Computed values

| Crystal | Symmetry | Functional | Formation energy [eV per atom] | experiment |
|---|---|---|---|---|
| AuO3Ta | R3c | r²SCAN+rVV10 | -1.92 | - |
| BSb3Zr5 | P63/mcm | GGA-PBEsol | -0.88 | - |
| As2Pb3 | R-3m | optB86b-vdW | -0.03 | - |
| GaGeNdO6Sr | P21 | r²SCAN | -2.71 | - |
| AuO3V | Pm-3m | r²SCAN | -1.29 | - |
| K2O6PbU | Fm-3m | HSE06 | -2.16 | - |
| HTc2W | Immm | vdW-DF-cx | 0.11 | - |
| Bi4In3LaNi7Zr6 | R3 | r²SCAN | -0.55 | - |
| FeVO4 | P-1 | r²SCAN+U | -2.04 | - |
| Co2FeGe2 | Pmma | r²SCAN | -0.06 | - |
| Bi3Ir8S3Sb5Se5 | R3 | r²SCAN | -0.46 | - |
| BiGaO8Sb2 | C2/c | r²SCAN | -1.65 | - |
| Co7Ni8Ga | Pmm2 | r²SCAN | -0.07 | - |
| BiS2Sc4 | Cmcm | r²SCAN | -1.49 | - |
| Ga2Y | P6/mmm | r²SCAN | -0.77 | formation enthalpy = -204.3 kJ/mol (powder, high-temperature direct synthesis calorimetry) |
| NbB2 (niobium diboride) | R-3m | r²SCAN | -0.68 | NbB2 (P6/mmm): formation enthalpy = -181 kJ/mol (298 K, direct synthesis calorimetry) |
| RbNaMgBr2Cl2 | P21/c | r²SCAN | -1.99 | - |
| Nb13ScZr | I4mm | r²SCAN | 0.03 | - |
| As8O7Zn4 | P3 | r²SCAN+rVV10 | -0.95 | - |
| C22H3 | P-1 | r²SCAN+rVV10 | 0.00 | - |
| P2Ru2Th | P3221 | r²SCAN | -1.12 | - |
| CuK5O4 | C2/c | r²SCAN+U | -1.18 | - |
| BiSbSe2Te | R3m | r²SCAN | -0.26 | - |
| B2Rh3 | R-3c | r²SCAN | -0.33 | - |